ordered In0.2Al0.8As0.2Sb0.8 in R3m, No. 160, +1.5% [11-20] uniaxial strain
functional: SOGGA
remark: without LO-TO splitting
top optical phonon: 349 cm-1

Zr4NiPd in P4/mmm, No. 123
functional: r²SCAN
remark: without LO-TO splitting
top optical phonon: 231 cm-1

WPt8 in I4/mmm
functional: r²SCAN
remark: without LO-TO splitting
top optical phonon: 181 cm-1

TlGeSbI6 in P312, No. 149
functional: r²SCAN
remark: without LO-TO splitting
top optical phonon: 151 cm-1

BiCuSeO in P4/nmm, No. 129
functional: GGA-PBEsol
remark: without LO-TO splitting
top optical phonon: 416 cm-1

BeZn3Hg2S5Se in Cm, No. 8
functional: PET-MAD-S 1.6 (machine-learned potential)
remark: without LO-TO splitting
top optical phonon: 510 cm-1

V5Al in Cmmm
functional: GGA-PBEsol
remark: without LO-TO splitting
top optical phonon: 390 cm-1

InAl2NAs2 in Imm2, No. 44
functional: r²SCAN
remark: without LO-TO splitting
top optical phonon: 721 cm-1

PrNiSi2 in Amm2, No. 38
functional: MACE-MPA-0 (machine-learned potential)
remark: without LO-TO splitting
top optical phonon: 474 cm-1

Zr3SSeTe4 in P3m1, No. 156, -1% isotropic strain within the (0001) plane
functional: r2SCAN+rVV10
remark: without LO-TO splitting
top optical phonon: 288 cm-1

ordered Hf0.5Ti0.5GeO4 in Cm, No. 8
functional: HSE
remark: without LO-TO splitting
top optical phonon: 850 cm-1

ordered K0.5Na0.5TlO in Cm, No. 8
functional: r²SCAN
remark: without LO-TO splitting
top optical phonon: 363 cm-1

L12 Ni3Sn
functional: AM05
remark: without LO-TO splitting
top optical phonon: 265 cm-1

BaBi2Al2O7 in R32, No. 155, biaxially strained by +1.5% in the (0001) plane, cell otherwise fixed
functional: HSE
remark: without LO-TO splitting
top optical phonon: 935 cm-1

PdAg5 in Cmmm, No. 65, biaxially strained by +2.4% in the (100) plane, cell otherwise fixed
functional: GGA-PBEsol
remark: without LO-TO splitting
top optical phonon: 163 cm-1

gamma''-NbNi3
functional: PET-OMat-S (machine-learned potential)
remark: without LO-TO splitting
top optical phonon: 239 cm-1

SrO2 in Cmcm, No. 63, -3% [100] uniaxial strain
functional: r²SCAN
remark: without LO-TO splitting
top optical phonon: 884 cm-1
observed: unstrained SrO2 (I4/mmm): highest zone-centre phonon = 865 cm⁻¹ (powder, Raman)

RbBrF in I4/mmm, No. 139, same cell size and shape as RbIF
functional: PET-MAD-S 1.6 (machine-learned potential)
remark: without LO-TO splitting
top optical phonon: 251 cm-1

ordered GaP0.75As0.25 in P3m1, No. 156
functional: r²SCAN
remark: without LO-TO splitting
top optical phonon: 382 cm-1

PbLa2TiO6 in R-3, No. 148
functional: SevenNet-0 (machine-learned potential)
remark: without LO-TO splitting
top optical phonon: 612 cm-1

InWN3 in R3c, No. 161
functional: r²SCAN
remark: without LO-TO splitting
top optical phonon: 947 cm-1

ordered Mg0.25Cd0.5Hg0.25S0.25Se0.75 in Pm, No. 6
functional: BEEF-vdW
remark: without LO-TO splitting
top optical phonon: 298 cm-1

Al4GeSnO10 in Amm2
functional: r²SCAN
remark: without LO-TO splitting
top optical phonon: 901 cm-1

Na2CuAsS4 in I-42m, No. 121
functional: HSE
remark: without LO-TO splitting
top optical phonon: 404 cm-1

α-WCl6, pressure: 2 GPa
functional: rVV10
remark: without LO-TO splitting
top optical phonon: 397 cm-1
observed: WCl6 (R-3) at ambient pressure: highest zone-centre phonon = 409 cm⁻¹ (powder, 295 K, FT-Raman)

WMo8 in I4/mmm, No. 139, +1.2% isotropic strain within the (100) plane
functional: EAM (force field)
remark: without LO-TO splitting
top optical phonon: 250 cm-1

BeTe in P4_2/mnm, No. 136, pressure: 2 GPa
functional: r²SCAN
remark: without LO-TO splitting
top optical phonon: 523 cm-1
observed: BeTe (F-43m): highest zone-centre phonon = 461 cm⁻¹ (film, Raman scattering)

Ta4Ni3 in P6/mmm, No. 191
functional: EAM (force field)
remark: without LO-TO splitting
top optical phonon: 337 cm-1

rock-salt SrO in Fm-3m, No. 225, -1.6% [111] uniaxial strain
functional: r2SCAN+D4
remark: without LO-TO splitting
top optical phonon: 222 cm-1
observed: unstrained SrO (Fm-3m): highest zone-centre phonon = 224 cm⁻¹

NaICl2 in C2/c, No. 15
functional: GGA-PBEsol
remark: without LO-TO splitting
top optical phonon: 263 cm-1

Ni3PdTl8 in Pm-3m, No. 221
functional: HSE
remark: without LO-TO splitting
top optical phonon: 140 cm-1

Ta2Nb5 in I4/mmm, No. 139
functional: r²SCAN
remark: without LO-TO splitting
top optical phonon: 215 cm-1